Calculated properties

With MS0, we obtain for the scandium vanadium oxide ScVO4 [Cmcm, orthorhombic] a mean electron effective mass of 1.24 m_e. With LDA, we obtain for L21 HfRu2Sn a volume of 16 Å³/atom. Calculations on Hf6SeS5 [P-62m, hexagonal] with PBEsol yield a formation energy of -1.5 eV/atom. Calculations on rock-salt TiN [Fm-3m] with AM05 yield a volume of 9 Å³/atom. Measurements on it find a volume of 9.51 Å³/atom (diffraction).